Simulation summary

At the PET-OMat-S (machine-learned potential) level, K₂TaNbO₆ (space group P4/mmm) (+4.5% shear strain between [110] and [001]) shows a ΔE vs. the undeformed cell of 7.677 meV atom⁻¹ and a tangential stress of 4.160 GPa.

At the PET-OMat-S+D3(BJ) (machine-learned potential) level, YTaO₄ (space group P2₁) (+2.4% biaxial strain in the (001) plane) shows a ΔE vs. the undeformed cell of 14.60 meV atom⁻¹ and a direction-averaged in-plane stress σ_ip (positive for tension) of 7.979 GPa.

According to rev-vdW-DF2, GeTi₃O₈ (space group Cmmm) has a harmonic mean of the directional hole effective masses of 2.064 m_0.

According to PBE, NaCl-type AgF (+1% biaxial strain in the (110) plane) (remark: doubtful) has an electronic DOS in a window of about ±0.2 eV centered on the Fermi energy of 0.178 states/eV per atom.

At the SevenNet-0 (machine-learned potential) level, Sc₅GaN₆ (space group C2/m) (+3% shear strain between [001] and [010]) shows a ΔE vs. the undeformed cell of 3.212 meV atom⁻¹ and a tangential stress of 3.057 GPa.

According to PBEsol, a sheet of MoTe2 (+3.6% biaxial strain in its plane) has a minimum optical phonon frequency ω_min at the Γ point (imaginary modes negative) of 115.6 1/cm.

At the MACE-MPA-0 (machine-learned potential) level, Cd₇SnS₄Se₄ (space group Cmmm) shows a formation energy of -0.48 eV per atom.

According to PBEsol, TiSi₃C₄ (space group P3m1) has a conduction-band effective mass of 0.44 m_0.

According to PBE+D3(BJ), ZrSnS2Se2 (space group P3m1) (-2% uniaxial strain along [1-100]) (remark: doubtful: the gap is so narrow that the bands may be inverted) has a conduction-band effective mass of 0.42 m_0.

According to PW91, Ti₂Pt₂SSe₇ (space group P3m1) has an electronic DOS in a window of about ±0.4 eV centered on the Fermi energy of 0.295 states/eV per atom.

According to PBEsol, a 2D form of PbBi₂Se₄ has an E_vac − E_CBM of 5.10 eV.

According to PBE, cubic perovskite BaTiO₃ (+2.25% shear strain between [110] and [001]) has a tangential stress of 2.680 GPa.

At the r2SCAN level, Ba₂SrTi₃O₉ (space group Pm) (-2.4% biaxial strain in the (001) plane) shows a harmonic mean of the directional hole effective masses of 1.475 m_0, a ΔE vs. the undeformed cell of 11.14 meV atom⁻¹ and a direction-averaged in-plane stress σ_ip (positive for tension) of -6.430 GPa.

At the vdW-DF-C09 level, ScTaO4 (space group Pc) (at 6 GPa) (remark: doubtful) shows a harmonic mean of the directional hole effective masses of 1.742 m_0.

According to PBEsol, bcc Mo (+0.8% biaxial strain in the (001) plane) has an electronic DOS in a window of about ±0.2 eV centered on the Fermi energy of 0.622 states/eV per atom, a mean carrier speed at the Fermi energy of 7.907 10⁵ m/s, a ΔE vs. the undeformed cell of 3.446 meV atom⁻¹ and a direction-averaged in-plane stress σ_ip (positive for tension) of 4.394 GPa.

At the r2SCAN level, Ge₂Si₃C₃Sn₂ (space group R3m) shows an electronic DOS in a window of about ±0.2 eV centered on the Fermi energy of 0.157 states/eV per atom.

According to PBE+D3(BJ), AuBr (space group P4₂/ncm) has a volume per atom of 27.3 A^3/atom. As measured, it has a volume of 28.02 Å³/atom (diffraction).

At the PBE level, BaCaSn₂O₆ (space group P4/mmm) shows an incompressibility of 140 GPa.

At the rev-vdW-DF2 level, Sn2S2SeTe (space group P3m1) shows an electronic DOS in a window of about ±0.2 eV centered on the Fermi energy of 0.536 states/eV per atom.

According to PBEsol, HfVTi₂O₈ (space group Cmmm) (-1.6% uniaxial strain along [100]) has a largest local magnetic moment (spin contribution) of 0.865 Bohr magnetons, a ΔE vs. the undeformed cell of 3.683 meV atom⁻¹ and a uniaxial stress (tension positive) of -6.628 GPa.

At the PBE level, a 2D form of BiGaSeTe₂ (on the lattice of BiSbSeTe2) shows a computed VBM–CBM gap of 1.11 eV.

At the r2SCAN level, HfZr₂TiS₈ (space group P-4m2) shows a computed minimum direct band gap of 0.621 eV.

At the HSE06 level, BaSrZrTiO₆ (space group Pmmm) shows a computed minimum direct band gap of 3.779 eV.

According to optB86b-vdW, cubic perovskite LaAlO₃ (-1% biaxial strain in the (001) plane) has a volume per atom of 10.8 A^3/atom. When unstrained LaAlO3 (Pm-3m) is measured, the volume is 11.08 Å³/atom (diffraction).

At the PBEsol level, TaRuRhCo (space group Pmmm) (-3% uniaxial strain along [010]) (remark: without LO-TO splitting) shows a highest optical phonon frequency at Γ of 238 1/cm.

At the PET-OMAD-S (machine-learned potential) level, Ag2O (space group Fm-3m) shows a volume per atom of 14.9 A^3/atom. When Ag2O (Pn-3m) is measured, the volume is 17.50 Å³/atom (diffraction).

At the PBE level, Ta₅Ge₃ (space group I4/mcm) (+3.6% biaxial strain in the (001) plane) shows a computed VBM–CBM gap of 0.00 eV. In the lab, unstrained Ta5Ge3 (α, I4/mcm) shows a band gap of 0 eV (metallic, no gap).

At the LDA level, a 2D form of MgSn₂O₃ shows a VBM depth below vacuum of 5.14 eV.

According to LDA, a 2D form of InSbSTe₂ (on the lattice of BiSbSTe2) has an average nearest-neighbour interatomic distance of 2.808 Å, a thickness between the outermost atoms of 6.637 Å and an avg. NN distance at the In site (6 neighbors) of 2.940 Å.

At the EAM (force field) level, Ti3CuAl2 (space group P2/m) (+2% biaxial strain in the (001) plane) shows a ΔE vs. the undeformed cell of 6.484 meV atom⁻¹ and a direction-averaged in-plane stress σ_ip (positive for tension) of 2.951 GPa.

According to PBEsol, Ni₅Cu₃Al₄ (space group P3m1) has an electronic DOS in a window of about ±0.4 eV centered on the Fermi energy of 0.490 states/eV per atom.

According to PBEsol, Pb₂HfSnO₆ (space group P4/mmm) has a formation energy of -2.05 eV per atom.